Calculated properties

| Formula | Symmetry | Theory | Remark | Atomic volume [Å³ per atom] | experiment |
|---|---|---|---|---|---|
| W4SnS10 | Cm | rVV10 | - | 19.9 | - |
| orthorhombic Cu6NiPt5 | Immm | DFT-PBEsol | - | 12.9 | - |
| tetragonal CuPtSc | I4mm | DFT-PBEsol | - | 15.6 | - |
| chalcopyrite silver aluminum diselenide | - | DFT-HSE06 | - | 24.7 | volume 23.83 Å³/atom (diffraction) |
| AuIn2Sn2Sb | R-3m | r2SCAN+SOC | - | 25.7 | - |
| CaCuAs | I41md | DFT-PBEsol | - | 19.6 | - |
| orthorhombic Pt2NbHfGe2 | Pmn21 | MACE-MPA-0 (machine-learned potential) | - | 16.5 | - |
| rhombohedral Ga8Ni6Mg | R-3 | DFT-r2SCAN | - | 13.8 | - |
| orthorhombic CdMg3RbP3 | Pmm2 | DFT-r2SCAN | - | 24.5 | - |
| orthorhombic PtSr2H6 | Cmce | PET-MAD-S 1.6 (machine-learned potential) | - | 12.1 | - |
| monoclinic Sr6As2PAt3 | C2/m | DFT-HSE06 | - | 37.0 | - |
| orthorhombic InLa2Ge | Amm2 | r2SCAN+D3(BJ)-ATM | - | 29.6 | - |
| Sc2Pd2Ga | Immm | DFT-PBEsol | - | 17.7 | - |
| tetragonal SnCd2GeAs4 | I-4 | DFT-r2SCAN | - | 26.8 | - |
| MnAu5Cu6 | Immm | DFT-r2SCAN | - | 14.4 | - |
| tetragonal Pt2PuSi2 | P4/nmm | MACE-MPA-0 (machine-learned potential) | not the ground state | 17.7 | - |